Computed values

lead chloroiodide in Amm2 by r2SCAN+rVV10 => energy of formation -1.08 eV per atom
lithium rhenate(VII) in R-3 by r2SCAN+rVV10 => net moment 0.00 μB per atom
Dy4O4(BO3)Cl in P2_1/c by r2SCAN+rVV10 => shear modulus 53 GPa, Young's modulus 139 GPa
Ba2MnAlAsO3 in P4/nmm by r²SCAN => energy of formation -2.40 eV per atom
NpNi in Fd-3m by r²SCAN => volume 15.0 Å³ per atom
caesium auride in Cmcm by r²SCAN => volume 40.1 Å³ per atom [measured: CsAu (Pm-3m): volume = 38.71 Å³/atom (diffraction)]
FeTh2S5 in C2/c by r²SCAN => energy of formation -1.85 eV per atom
Mn3PtN in P4/mmm by r²SCAN => density 9.56 g/cm³, energy above competing phases 107 meV/atom, cohesive energy 4.58 eV/atom, states at Fermi level 0.29 per eV per atom
Y3BiO4I4 in P4mm by r2SCAN+rVV10 => net moment 0.00 μB per atom
SnVF5 in Ima2 by r2SCAN+U => largest atomic moment 1.54 μB, magnetisation 0.00 T, lead of parallel spins over the best other order -2 meV per magnetic atom
FeF4 in Fdd2 by r2SCAN+U+rVV10 => net moment 0.00 μB per atom
LuFe2Ge2 in Pbcm by r²SCAN => energy of formation -0.34 eV per atom
CaLu2O4 in R-3m by G0W0 with spin-orbit coupling => calculated band gap 6.17 eV
RbMnAs in P4/nmm by a test of r2SCAN's magnetic order (no splitting calculated) => mean altermagnetic splitting in HSE06 0.000 eV
Mn15AlO24 in R-3 by r2SCAN+U => net moment 1.50 μB per atom
tetragonal lead tin tetrafluoride by optB86b-vdW => net moment 0.00 μB per atom
P3N5H4Br6 in P1 by r2SCAN+D4 => energy of formation -0.37 eV per atom
Ruddlesden-Popper Ba2ZrO4 in I4/mmm by derived from the RPA on formation and cohesion (on PBEsol's orbitals) => formation energy per O atom by the RPA -5.86 eV
Sr2CrO3 in Immm, double counting: following, kelvin: 600 by PBEsol+DMFT at 600 K => magnetic ions' share of the states at the poorer edge of the gap by DMFT, taken as 0 if there is no gap or a wide band sets it 58 %
CoCu2Be2 in I4/mmm by PBE => density 6.94 g/cm³, energy above competing phases -48 meV/atom, cohesive energy 4.12 eV/atom, states at Fermi level 0.23 per eV per atom
U5C2PS2 in R3m by r²SCAN => volume 19.5 Å³ per atom
tellurium(VI) oxide in R-3c by r2SCAN+rVV10 => net moment 0.00 μB per atom
Sr2VWO6 in I4/m by r2SCAN+U => calculated least direct gap 0.92 eV
NaGdCu6O8 in Pm-3 by r²SCAN => net moment 0.00 μB per atom
NaV2O4 in P2/c by r2SCAN+rVV10 => bulk modulus 85 GPa
technetium mononitride in P6_3mc, spin-unpolarized by r²SCAN => shear modulus 80 GPa, Young's modulus 219 GPa
Li5Co3O8 in R-3m by r²SCAN => volume 7.8 Å³ per atom
iodine(III) oxide in C2 by r2SCAN+rVV10 => energy of formation -0.02 eV per atom
T2-MgAl2C2 by HSE06, on r2SCAN's cells => HSE06 gap's change for 1% of stretch in the plane -37 meV
NaV2F6 in Pmn2_1 by r²SCAN => density 3.49 g/cm³, energy above competing phases 14 meV/atom, cohesive energy 4.92 eV/atom, states at Fermi level 0.39 per eV per atom
low-temperature dimagnesium nickel tetrahydride, gap: own, wavelength: 589, thickness: 500 by r2SCAN with independent particles and r2SCAN's gap, at long wavelengths => long-wave refractive index by independent particles 2.61, long-wave birefringence by independent particles 0.013
EuRh2Si2 in I4/mmm by PBE => density 7.98 g/cm³, energy above competing phases -96 meV/atom, cohesive energy 5.51 eV/atom, states at Fermi level 0.62 per eV per atom